Calculated properties

Na$_{2}$Al$_{2}$SiPb (space group P4mm) by DFT (PBE) -> theoretical band gap E$_{g}$ 0.00 eV
spinel NiCo$_{2}$S$_{4}$, (001) in-plane biaxial strain of +0.75% by CHGNet 0.3.0 (machine-learned potential) -> elastic strain energy 0.302 meV/atom, ⟨σ$_{∥}$⟩ (tension positive) 0.436 GPa
Li3Al2Bi2 (space group C2/m), -2.4% biaxial strain in the (100) plane, other dimensions held by DFT (PBEsol) -> mean NN distance 2.775 Å, d$_{min}$(Bi–first shell) 2.748 Å, longest Bi–X distance (X = first-shell neighbor) 2.918 Å
InGaAl2N4 (space group No. 111), (001) plane strained biaxially by +1% by GW (G0W0@PBE) -> theoretical band gap E$_{g}$ 3.04 eV
MgZn$_{5}$O$_{6}$ (space group P$\bar{3}$m1), [11$\bar{2}$0] axis strained by -3%, remaining dimensions unchanged by DFT (PBE) -> mean NN distance 2.125 Å, d$_{min}$(O–first shell) 2.094 Å, longest O–X distance (X = first-shell neighbor) 2.187 Å
CaAl$_{2}$ZrO$_{6}$ (space group R32), 1.5 GPa by HSE06@PBE -> theoretical direct band gap 5.708 eV
weberite-type Y$_{3}$TaO$_{7}$ (space group C222$_{1}$) by optB88-vdW -> electron effective mass m* 1.15 m0
Cd$_{2}$SSe (space group P3m1), at the lattice parameters of Hg$_{2}$SSe by DFT (PBEsol) -> VRH shear modulus G 16.74 GPa, VRH-averaged elastic modulus E 45.10 GPa, elastic tensor component C$_{11}$ 72.85 GPa, elastic tensor component C$_{12}$ 40.12 GPa, elastic tensor component C$_{13}$ 33.62 GPa
BC$_{2}$As (space group Pmm2), (100) in-plane biaxial strain of -1% by PET-MAD-S 1.6 (machine-learned potential) (remark: without LO-TO splitting) -> maximum zone-center phonon frequency (no LO-TO splitting) 996 cm⁻¹
Na$_{2}$LiSbO$_{4}$ (space group P$\bar{6}$m2), (0001) in-plane biaxial strain of -1% by r²SCAN+D3(BJ) -> mean atomic volume 12.4 Å^3/atom
TiMoCoAl (space group Pmmm) by r²SCAN+rVV10 -> mean atomic volume 13.7 Å^3/atom
Sc$_{2}$O$_{3}$ (space group R$\bar{3}$c) by r²SCAN+rVV10 -> mean atomic volume 11.6 Å^3/atom [experimental value: Sc2O3 (Ia-3): volume = 11.89 Å³/atom (296 K, diffraction)]